Crystal	Symmetry	System	lab value	Method	Remark	Result
Sn2GeO6	P-421m, tetragonal	-	-	HSE06 hybrid DFT	-	theoretical E_gap 2.89 eV
LiYCuAl	F-43m	(210) surface	-	r2SCAN meta-GGA	-	surface energy 1.28 J/m²
Pt5IrNi2Si8	Cm, monoclinic	no spin	-	r2SCAN meta-GGA	-	theoretical E_gap 0.00 eV
W2Cr3Ga	P-3m1	-	-	revTPSS	-	atomic volume 13.3 Å³ per atom
GaHgS2Cl	Pmn21, orthorhombic	-	-	HSE06 hybrid DFT	-	theoretical E_g^dir 2.26 eV
PoTeO4	P21/c, monoclinic	-	-	r2SCAN+rVV10	-	density 7.44 g/cm³; decomposition energy (negative if stable) 25 meV atom⁻¹; cohesive energy of the solid 3.84 eV/atom
GeNb4S4	I4/mcm, tetragonal	-	-	r2SCAN meta-GGA	-	density 3.72 g/cm³; cohesive energy of the solid 5.51 eV/atom; density of states at the Fermi level 0.075 per eV per atom
Al5Be10Au16Cu4Ir10	I4/m, tetragonal	-	-	r2SCAN meta-GGA	-	modulus of elasticity in shear 65 GPa; modulus of elasticity 176 GPa
ZnDyAsO	P63mc, hexagonal	-	-	HSE06 hybrid DFT	4f moments left out	net spin moment 0.00 μB per atom
Pa3Si5Se2	I4/mmm, tetragonal	-	-	r2SCAN meta-GGA	-	E_f -0.78 eV/atom
SnMgP2	I-42d, tetragonal	-	-	HSE06 hybrid DFT	-	theoretical E_gap 2.13 eV
In2AgSbTe2 (001)	I-4m2, tetragonal	atoms: as cut	-	HSE06, as a correction to r2SCAN+rVV10	-	ionization energy (HSE06) 4.00 eV; electron affinity χ calculated with HSE06 3.37 eV
InLu2Si2	P4/mbm, tetragonal	compare: mixture	-	RPBE against the same mixture	-	RPBE energy relative to the mixture of competing phases 62 meV atom⁻¹
BeBaH4	Pnma, orthorhombic	-	-	G0W0@r2SCAN (with r2SCAN's spin-orbit coupling added)	-	theoretical lowest direct G₀W₀ quasiparticle gap including SOC 5.99 eV; theoretical G₀W₀+SOC gap difference E_g(direct) − E_g(fundamental) 0.06 eV
Zr16AsO31 (100)	P1, triclinic	-	-	r2SCAN meta-GGA	-	surface energy 1.04 J/m²
ThYSi2 (001)	C2/c, monoclinic	-	-	r2SCAN meta-GGA	-	WF 2.59 eV
Ta4Sr5O15	P-3c1, trigonal	-	Ta4Sr5O15 (P-3m1): band gap 4.75 eV (powder)	HSE06 hybrid DFT	-	theoretical E_gap 4.93 eV
ScAlTeO6	P42nm	-	-	r2SCAN+rVV10	-	CB to CB+1 separation ΔE at the CBM k-point 0.15 eV; smallest separation ΔE_min to the next band for near-edge hole states 0.34 eV; hole effective mass in the lightest direction 1.68 m_0; hole effective mass in the heaviest direction 1.97 m_0; splitting between the spin-up and spin-down valence band maxima 0.00 eV; energy separation to the next band at the valence band maximum 0.71 eV
BiRu4Zr3 (001)	P4/mmm, tetragonal	-	-	r2SCAN+rVV10	-	surface energy 0.83 J/m²
PaLi3Se4	P2/c, monoclinic	substitutional As on the Se site (AsSe)	-	r2SCAN, against HSE06's band edges	-	E_C − E_D 1.43 eV; deepest defect energy level (above the VBM or below the CBM, whichever is closer) 0.82 eV; dopant acceptor ionisation energy from the valence-band edge 0.82 eV
As2S3	P63cm	(0001) surface	-	r2SCAN+rVV10	may be polar	surface energy 0.27 J/m²
Ru3SrO6	C2/m, monoclinic	-	-	r2SCAN meta-GGA	the magnetic order is undecided	maximum local magnetic moment 0.92 μB; saturation magnetic polarisation J_s 0.34 T; unsigned degree of spin polarisation at E_F 100 %; magnetic energy difference ΔE = E_other − E_FM (lowest-energy other order) 0.0 meV per magnetic atom
Ti8RhGa7O28	P1, triclinic	-	-	HSE06 hybrid DFT	-	density 4.21 g/cm³
Pb3AgSiSe4Br3	P63, hexagonal	-	-	HSE06 hybrid DFT	-	net spin moment 0.00 μB per atom